compound; symmetry; system; measured; theory; remark; result
Cd3S2Se; No. 71; -; -; r2SCAN; -; "a-axis length 3.908 Å; cell parameter along the b axis 5.539 Å; lattice constant c 11.74 Å"
Ba4Zn4N; No. 139; -; -; r2SCAN; -; "a-axis length 7.918 Å; lattice constant c 8.672 Å"
ZrNi2Si2; I4/mmm; In substituting for Si, 1 in 10; -; r2SCAN; -; "a-axis length 3.795 Å; lattice constant c 9.732 Å; average bond length at the dopant site (5 nearest neighbors) 2.472 Å; ΔV_atom/V_atom 3.339 %"
ZrTl2Ga; Fmmm; -; -; PBEsol; -; "a-axis length 5.868 Å; cell parameter along the b axis 5.883 Å; lattice constant c 9.862 Å; D_calc 11.12 g/cm³; average nearest-neighbor distance ⟨dNN⟩ 2.934 Å; average bond length from Zr to its 12 closest atoms 3.128 Å"
orthorhombic potassium manganese fluoride; No. 62; Cd replacing Mn (Cd_Mn), site fraction 1/8; -; HSE06; not the ground state; "a-axis length 5.966 Å; cell parameter along the b axis 8.459 Å; lattice constant c 5.976 Å; average bond length at the dopant site (6 nearest neighbors) 2.211 Å; ΔV_atom/V_atom 1.393 %"
Pt2Si3; P63/mmc; -; Pt2Si3 (P63/mmc): a = 3.841, c = 11.924 Å (film, X-ray diffraction); r2SCAN; -; "a-axis length 3.910 Å; lattice constant c 12.02 Å; D_calc 9.904 g/cm³; average nearest-neighbor distance ⟨dNN⟩ 2.463 Å; shortest nearest-neighbor distance 2.420 Å"
Cu6ZnGa; No. 187; -; -; r2SCAN; -; "a-axis length 5.136 Å; lattice constant c 4.205 Å"
ScGeNbO6; No. 102; Ti replacing Nb (Ti_Nb), site fraction 1/4; -; r2SCAN; -; "a-axis length 4.643 Å; lattice constant c 9.112 Å; average bond length at the dopant site (6 nearest neighbors) 1.975 Å; ΔV_atom/V_atom -0.674 %"
SrPt2CuSi2; -; (10-10) surface slab, with a thickness of about 11 Å, orientation given in the ordered crystal's own axes; -; PBEsol; -; "a-axis length 4.148 Å; cell parameter along the b axis 7.172 Å; average nearest-neighbor distance ⟨dNN⟩ 2.522 Å; vertical distance between the top and bottom atoms 9.524 Å"
Hg2ZnTe3; No. 156; Li replacing Hg (Li_Hg) (site 1 of 2), site fraction 1/8; -; r2SCAN; -; "a-axis length 4.484 Å; lattice constant c 11.16 Å; average bond length at the dopant site (4 nearest neighbors) 2.697 Å; ΔV_atom/V_atom -2.190 %"
Co7Pd4Ni5; No. 25; -; -; PBEsol; -; "a-axis length 2.569 Å; cell parameter along the b axis 4.119 Å; lattice constant c 17.54 Å"
SrAu2Ga2; No. 129; -; -; r2SCAN; -; "a-axis length 4.514 Å; lattice constant c 10.49 Å"
Pd4Ag3Cu; No. 12; Ni replacing Pd (Ni_Pd), site fraction 1/16; -; r2SCAN; -; "a-axis length 5.540 Å; cell parameter along the b axis 5.539 Å; lattice constant c 8.397 Å; average bond length at the dopant site (12 nearest neighbors) 2.742 Å; ΔV_atom/V_atom -0.843 %"
Ta4NbMo2C7; Cm; Cr substituting for Mo (site 1 of 2), 1 in 6; -; r2SCAN; -; "a-axis length 10.43 Å; cell parameter along the b axis 3.131 Å; lattice constant c 9.400 Å; average bond length at the dopant site (6 nearest neighbors) 2.170 Å; ΔV_atom/V_atom -0.363 %"
blue gold (AuIn2); -; Cr replacing Au (Cr_Au), site fraction 1/8; -; r2SCAN; -; "a-axis length 6.573 Å; average bond length at the dopant site (8 nearest neighbors) 2.836 Å; ΔV_atom/V_atom -0.036 %"
Ir7Cu; No. 225; Au replacing Cu (Au_Cu), site fraction 1/4; -; r2SCAN; -; "a-axis length 7.674 Å; average bond length at the dopant site (12 nearest neighbors) 2.760 Å; ΔV_atom/V_atom 1.023 %"
1T-niobium ditelluride; -; Bi replacing Nb (Bi_Nb), 11.1% Bi doping; -; r2SCAN+D3(BJ); doubtful: the cells may differ in a second way, such as a distortion that only some of them made, so their differences needn't come from the stated change; "a-axis length 3.781 Å; lattice constant c 6.668 Å; ΔV_atom/V_atom 2.144 %"
La2MnIr3; No. 166; Ag replacing Ir (Ag_Ir), site fraction 1/12; -; r2SCAN; -; "a-axis length 5.663 Å; lattice constant c 12.53 Å; average bond length at the dopant site (12 nearest neighbors) 3.024 Å; ΔV_atom/V_atom 1.156 %"
Ru6NiAl7; R-3; Hg substituting for Al (next to 2 Ni and 6 Ru), 1 in 14; -; r2SCAN; -; "a-axis length 11.21 Å; lattice constant c 5.144 Å; average bond length at the dopant site (8 nearest neighbors) 2.629 Å; ΔV_atom/V_atom 1.992 %"
Zr3Ti3NbN7; No. 8; O replacing N (O_N) (site 1 of 7), site fraction 1/21; -; r2SCAN; -; "a-axis length 10.36 Å; cell parameter along the b axis 3.129 Å; lattice constant c 9.392 Å; average bond length at the dopant site (6 nearest neighbors) 2.296 Å; ΔV_atom/V_atom 0.081 %"
Be3Cd2Zn2Se7; Cm; Te substituting for Se (site 2 of 7), 1 in 21; -; r2SCAN; -; "a-axis length 6.832 Å; cell parameter along the b axis 3.945 Å; lattice constant c 23.14 Å; average bond length at the dopant site (4 nearest neighbors) 2.527 Å; ΔV_atom/V_atom 1.156 %"
L12 AuCu3; No. 221; Pb replacing Au (Pb_Au), site fraction 1/8; -; r2SCAN; -; "a-axis length 3.758 Å; average bond length at the dopant site (12 nearest neighbors) 2.717 Å; ΔV_atom/V_atom 2.003 %"
Cd2GeSe4; I-4; P substituting for Se, 1 in 20; -; HSE06; -; "a-axis length 5.746 Å; lattice constant c 11.63 Å; average bond length at the dopant site (3 nearest neighbors) 2.478 Å; ΔV_atom/V_atom -0.007 %"
bismuth cobaltite; No. 62; -; -; PBEsol; -; "a-axis length 5.436 Å; cell parameter along the b axis 7.507 Å; lattice constant c 5.288 Å"
Nb4AlC3 MAX phase; -; Fe replacing Al (Fe_Al), 25% Fe doping; -; r2SCAN; -; "a-axis length 3.141 Å; lattice constant c 24.19 Å; average bond length at the dopant site (12 nearest neighbors) 2.977 Å; ΔV_atom/V_atom -0.442 %"
A15 Nb3Si; Pm-3n; Mn substituting for Si, 12.5% Mn; -; r2SCAN; -; "a-axis length 5.095 Å; average bond length at the dopant site (12 nearest neighbors) 2.842 Å; ΔV_atom/V_atom -0.222 %"
AgCdAlTe3; No. 8; Ga replacing Cd (Ga_Cd), site fraction 1/6; -; r2SCAN; -; "a-axis length 14.92 Å; cell parameter along the b axis 4.441 Å; lattice constant c 6.479 Å; average bond length at the dopant site (4 nearest neighbors) 2.813 Å; ΔV_atom/V_atom 0.007 %"
Y2Sc3; I4/mmm; -; -; PBEsol; -; "a-axis length 3.363 Å; lattice constant c 23.34 Å; D_calc 3.935 g/cm³; average nearest-neighbor distance ⟨dNN⟩ 3.270 Å; shortest nearest-neighbor distance 3.209 Å"
Ca2Pt7GaP3; No. 22; -; -; r2SCAN; -; "a-axis length 5.663 Å; cell parameter along the b axis 5.666 Å; lattice constant c 27.15 Å"
Fr3HCl2; No. 164; Rb replacing Fr (Rb_Fr) (next to 3 Cl and 3 H), site fraction 1/12; -; r2SCAN; -; "a-axis length 4.883 Å; lattice constant c 12.08 Å; average bond length at the dopant site (6 nearest neighbors) 3.317 Å; ΔV_atom/V_atom -1.414 %"
Ir5Ge7; No. 107; -; -; r2SCAN; -; "a-axis length 8.029 Å; lattice constant c 6.135 Å"
Sc2AgGa; P4/mmm; -; -; r2SCAN; -; "a-axis length 3.340 Å; lattice constant c 6.933 Å"